formula  symmetry  system  functional  remark  result  experiment
Rb2Zn3(SeO3)4  P21/c  -  PBE+D3  -  E_form -1.2 eV per atom  -
orthorhombic KCN  Pmmn, No. 59  -  optB88-vdW  in the model cell's axes, which needn't be the real crystal's  elastic modulus C11 29.6 GPa; elastic modulus C12 3.1 GPa; elastic modulus C13 23.2 GPa; elastic modulus C33 44.2 GPa; elastic modulus C44 2.6 GPa; elastic modulus C66 4.0 GPa  -
wurtzite-stannite Cu2ZnSiS4  -  -  BLYP  -  E_form -0.6 eV per atom  -
Ho1 Rh2  Fd-3m, No. 227  -  HSE06  -  a 7.440 Å  a = 7.426 Å (C15 Cu2Mg type)
Cl5 Pb2 Rb1  P21/c, No. 14  -  HSE06  -  a 9.027 Å; cell parameter along the b axis 8.194 Å; unit cell dimension c 12.723 Å; beta 90.37 deg  -
O1 Pb1  P4/nmm, No. 129  -  r²SCANh  of the electrons alone, at long wavelengths  n 2.29; birefringence 0.0725  refractive index 2.61 (litharge, average index, visible), size of the birefringence 0.13 (litharge, at 671 nm, ordinary minus extraordinary index, Li light)
α-MnMoO4  C2/m, No. 12  -  vdW-DF-cx  -  E_form -1.9 eV per atom  formation enthalpy -284.8 kcal/mol (298 K, solution calorimetry)
gillespite I (BaFeSi4O10)  -  -  HSE06+D3  D3 may have made this false  E_form -2.9 eV per atom  -
Al1 As1  -  using the r2SCAN-rVV10 relaxed structure  r²SCAN  of the electrons alone, at long wavelengths  n 2.86; birefringence 0.000  refractive index 3.3 (zincblende, at 500 nm)
Ag1 Zr2  I4/mmm, No. 139  -  LAK  -  a 3.317 Å; unit cell dimension c 12.372 Å  a = 3.246, c = 12.004 Å (X-ray powder diffraction)
Au1 Nb3  Pm-3n, No. 223  -  AM05  -  net magnetic moment μ 0.0 Bohr magnetons per atom  -
CdO  Fm-3m  -  vdW-DF3-opt2  -  calculated band gap E_g 0.0 eV  optical gap 2.29 eV (polycrystal, direct, Burstein-shifted, electron concentration 0.9 to 1.6e20 cm-3, photocurrent quantum yield spectra)
pyrochlore Y2Ti2O7  Fd-3m  -  MS2  -  volume per atom 12 Å³ per atom  volume 11.70 Å³/atom (293 K, diffraction)
dimorphite (As4S3)  -  -  BLYP  it relaxed far from the starting structure  E_form -0.1 eV per atom  -
marcasite FeTe2  -  -  HSE06  -  net magnetic moment μ 0.0 Bohr magnetons per atom  -
monoclinic Ag3VO4  -  at the r²SCAN equilibrium geometry  r²SCAN with independent particles and HSE06's gap, where absorption reaches 1 per μm  by direct transitions alone, 0.59 eV above the indirect gap  calculated optical band gap energy 2.63 eV  -
B2 C1 Ni2 Tm1  I4/mmm, No. 139  -  r²SCAN+rVV10  -  volume per atom 10 Å³ per atom  -
Fe1 La4 Sb2 Se10  Pbcm, No. 57  -  PBE+D3  D3 may have made this false; in its own antiferromagnetic order  net magnetic moment μ 0.0 Bohr magnetons per atom  -
Au3 Y1  Pmmn, No. 59  -  r²SCAN  -  a 5.017 Å; cell parameter along the b axis 6.195 Å; unit cell dimension c 5.105 Å  -
Hg2 Pt1  P4/mmm, No. 123  -  rVV10  -  a 4.853 Å; unit cell dimension c 3.023 Å  a = 4.687, c = 2.913 Å (diffraction)
Na2 O3 S1  P-3, No. 147  -  HSE06+D3  -  calculated direct band gap 6.82 eV  -
Na2 O1 Sb2 Ti2  I4/mmm, No. 139  -  RPBE  -  a 4.205 Å; unit cell dimension c 17.021 Å  a = 4.16, c = 16.558 Å (anti-K2NiF4 type, 150 K, powder neutron diffraction)
ThSi  Pnma  -  BEEF-vdW  -  E_form -0.7 eV per atom  formation enthalpy -126 kJ/mol (298 K)
barite-type SrSO4  -  -  GGA-PBEsol  -  E_form -2.3 eV per atom  formation enthalpy -345.3 kcal/mol (celestite, 298 K)